First-principles data

## cubic SrF2 (space group Fm-3m), -2.4% biaxial strain in the (001) plane
PBE+D3(BJ) results
calculated smallest direct gap: 7.062 eV

## zinc-blende AlAs (space group F-43m), +4.5% uniaxial strain along [001]
PBEsol results
softest optical mode frequency at q = 0 (negative if unstable): 344.5 cm^-1

## NiSi2 (space group Fm-3m)
PBEsol results
cell volume per atom: 13 Å3/atom
experimental value: volume = 13.17 Å³/atom (diffraction)

## L21 ScAu2Al
PET-OMAD-S (machine-learned potential) results
formation energy per atom: -0.7 eV/atom